{"compound": "NbSI2", "system": "two-dimensional crystal", "method": "DFT-r2SCAN", "calculated bandgap [eV]": 0.74}
{"compound": "HfZrN2", "space_group": "P4/mmm", "system": "-1.5% uniaxial strain along [110], other dimensions held", "method": "DFT-PBE", "calculated bandgap [eV]": 0.00}
{"compound": "TiPt3Si3Ge", "space_group": "Pm", "method": "DFT-PBE", "average DOS within approximately ±0.2 eV of the Fermi level [states/eV per atom]": 0.547}
{"compound": "ordered Si0.5Ge2.5N4", "space_group": "Pm", "system": "+2.4% biaxial strain in the (001) plane", "method": "CHGNet 0.3.0 (machine-learned potential)", "volume per atom [A^3/atom]": 12.6}
{"compound": "In2Al2PAs3", "space_group": "R3m", "method": "BLYP", "average DOS within approximately ±0.2 eV of the Fermi level [states/eV per atom]": 0.464}
{"compound": "NaLiSb2Se4", "space_group": "Pmm2", "system": "+1% uniaxial strain along [001]", "method": "DFT-PBE", "calculated bandgap [eV]": 0.30}
{"compound": "NbPI", "space_group": "P-6m2", "method": "vdW-DF-cx", "average DOS within approximately ±0.2 eV of the Fermi level [states/eV per atom]": 0.663}
{"compound": "rosiaite-type CaSb2O6", "measured": "volume 13.27 Å³/atom (294 K, diffraction)", "method": "MACE-MPA-0 (machine-learned potential)", "volume per atom [A^3/atom]": 13.9}
{"compound": "HfZrPb2O6", "space_group": "P4/mmm", "system": "on the lattice of Pb2ZrTiO6", "method": "DFT-PBE", "average distance from each atom to its closest neighbor [angstrom]": 2.206, "average Hf-site bond length (6 nearest neighbors) [angstrom]": 2.041}
{"compound": "GeTiCSn", "space_group": "P3m1", "method": "DFT-PBEsol", "E_f [eV per atom]": 0.47}
{"compound": "Al2Hf4CN", "space_group": "P-3m1", "system": "+0.5% biaxial strain in the (0001) plane", "method": "DFT-PBEsol", "out-of-plane strain ε⊥ for the (0001) orientation [%]": -0.407}
{"compound": "GaAlSb2", "space_group": "P3m1", "method": "r2SCAN+D3(BJ)", "hole effective mass mh* harmonically averaged over directions [m_0]": 0.120}
{"compound": "ordered W0.5Mo0.5Se2", "system": "two-dimensional crystal", "method": "LDA+SOC", "E_vac − E_VBM [eV]": 5.35}
{"compound": "C15 Ni2Ca", "space_group": "Fd-3m", "method": "DFT-PBE", "average DOS within approximately ±0.2 eV of the Fermi level [states/eV per atom]": 0.921, "shear modulus (VRH average) [GPa]": 42.47, "aggregate Young's modulus Y (VRH) [GPa]": 110.3, "c11 [GPa]": 137.4, "c12 [GPa]": 68.13, "c44 [GPa]": 48.69}
{"compound": "Sn2SrPbO6", "space_group": "P4mm", "method": "DFT-PBE", "average electron effective mass [m_0]": 0.22}
{"compound": "ordered Hf0.4Zr0.6N", "space_group": "R-3m", "method": "DFT-r2SCAN", "E_f [eV per atom]": -1.92}
{"compound": "RbCrSn3O8", "space_group": "Cm", "method": "PBE+U", "net magnetic moment μ [Bohr magnetons per atom]": 0.23}
{"compound": "Ga3Sc3YN7", "space_group": "R3m", "method": "DFT-PBEsol", "density [g cm⁻³]": 5.795, "average distance from each atom to its closest neighbor [angstrom]": 2.197, "a-axis length [angstrom]": 3.153, "c-axis lattice parameter [angstrom]": 53.00, "average Ga-site bond length (6 nearest neighbors) [angstrom]": 2.171}
{"compound": "WGa3In3O12", "space_group": "R3", "system": "-2% biaxial strain in the (0001) plane", "method": "DFT-PBE", "out-of-plane strain ε⊥ for the (0001) orientation [%]": 2.076}
{"compound": "body-centered tetragonal Sn", "space_group": "I4/mmm", "measured": "volume 29.51 Å³/atom (diffraction)", "method": "AM05", "volume per atom [A^3/atom]": 26.1}
{"compound": "Ga3Au", "space_group": "Pm-3n", "system": "at 2.5 GPa", "method": "r2SCAN+SOC", "volume per atom [A^3/atom]": 17.0}
{"compound": "BeTeO4", "space_group": "I-4", "method": "DFT-PBEsol", "lowest zone-center optical phonon frequency (negative if imaginary) [cm-1]": 150.6, "relative permittivity εr (electronic contribution, averaged over directions)": 3.127, "direction-averaged n(0)": 1.768, "birefringence n∥ − n⊥ relative to the optic axis": 0.054}
{"compound": "ordered Zr0.5Ti0.5O2", "space_group": "I-4m2", "system": "-1.6% biaxial strain in the (001) plane", "measured": "unstrained Zr0.5Ti0.5O2 (alloy, Pbcn): band gap 3.65 eV (diffuse reflectance at room temperature)", "method": "DFT-HSE06", "calculated Eg^dir [eV]": 4.035}
{"compound": "PtFe", "space_group": "R-3m", "measured": "PtFe (P4/mmm): saturation moment per atom 1.7 μB (magnetization)", "method": "revPBE", "net magnetic moment μ [Bohr magnetons per atom]": 1.57}
{"compound": "LiNbO3-type MgSiO3", "system": "+3% uniaxial strain along [0001], other dimensions held", "measured": "unstrained MgSiO3 (enstatite, Pbca): band gap 8.8 eV (300 K, normal-incidence specular reflectance)", "method": "HSE06@PBE", "calculated bandgap [eV]": 6.40}
{"compound": "ordered Hf0.25Zr0.75O2", "space_group": "Cmmm", "method": "MACE-MPA-0+D3(BJ) (machine-learned potential)", "volume per atom [A^3/atom]": 13.0}
{"compound": "VMoS2Se2", "space_group": "P3m1", "system": "+1.5% biaxial strain in the (0001) plane", "method": "PBE+D3(BJ)", "volume per atom [A^3/atom]": 18.5}
{"compound": "H4NF", "space_group": "P6_3mc", "system": "+1% biaxial strain in the (0001) plane, other dimensions held", "measured": "unstrained H4NF (solid, P63mc): refractive index 1.315 (at 589 nm)", "method": "DFT-r2SCAN", "lowest zone-center optical phonon frequency (negative if imaginary) [cm-1]": 61.57, "relative permittivity εr (electronic contribution, averaged over directions)": 1.730, "direction-averaged n(0)": 1.315, "birefringence n∥ − n⊥ relative to the optic axis": 0.001}
{"compound": "anatase-type SnO2", "method": "mBJ", "remark": "doubtful", "hole effective mass mh* harmonically averaged over directions [m_0]": 4.133}
{"compound": "ordered Si0.5Ge0.5", "space_group": "P-6m2", "method": "DFT (LDA)", "B0 [GPa]": 85}
{"compound": "MgCu2Te2", "space_group": "P-4m2", "method": "PET-OMAD-S (machine-learned potential)", "volume per atom [A^3/atom]": 23.2}
{"compound": "Al2GaIn3N6", "space_group": "Cm", "method": "MACE-MPA-0 (machine-learned potential)", "B0 [GPa]": 134}